Simulation summary

[PET-OMat-S (machine-learned potential)] Zn2Si2PAs3 (C2, #5), ε_biax = +3% in the (001) plane: V/N = 22.3 A^3/atom
[optB86b-vdW] Y3O4Br (P4/mmm): V/N = 17.0 A^3/atom
[Hartree-Fock] Ga4InSb2As3 (R3m, #160): calculated VBM–CBM gap = 4.58 eV
[r2SCAN meta-GGA] SnZrO4 (Pc, #7): average Sn-site bond length (7 nearest neighbors) = 2.220 angstrom
[DFT (PBEsol)] InCdPS (R3m, #160), [0001] axis strained uniaxially by +1.2%: V/N = 25.2 A^3/atom
[HSE06 hybrid DFT] Sn2Ni2CuAg3 (Amm2, #38): calculated VBM–CBM gap = 0.00 eV
[DD-RSH-CAM] Zn3MgTe4 (P-43m, #215), ε_biax = -1.5% in the (110) plane: calculated VBM–CBM gap = 2.71 eV; vs experimental value: unstrained Zn3MgTe4 (alloy, F-43m): band gap 2.4 eV (UV-vis-NIR transmittance)
[HISS] KCO3 (R-3c, #167): V/N = 17.9 A^3/atom; vs experimental value: KCO3 (P21/c): volume 14.96 Å³/atom (diffraction)
[HSE06 hybrid DFT] NbSi2 (Cmcm), +2.4% biaxial strain in the (001) plane: frequency of the lowest Γ-point optical mode (negative values denote imaginary frequencies) = 90.15 cm⁻¹
[GFN1-xTB (tight binding)] B1 TiC, [110] axis strained uniaxially by +0.5%: frequency of the lowest Γ-point optical mode (negative values denote imaginary frequencies) = 372.2 cm⁻¹
[SevenNet-l3i5 (machine-learned potential)] Ca2Ni3As (R-3m): frequency of the lowest Γ-point optical mode (negative values denote imaginary frequencies) = 98.42 cm⁻¹
[MACE-MPA-0 (machine-learned potential)] ScCu5 (F-43m) (remark: without LO-TO splitting): highest-frequency Γ mode without LO–TO splitting = 311 cm⁻¹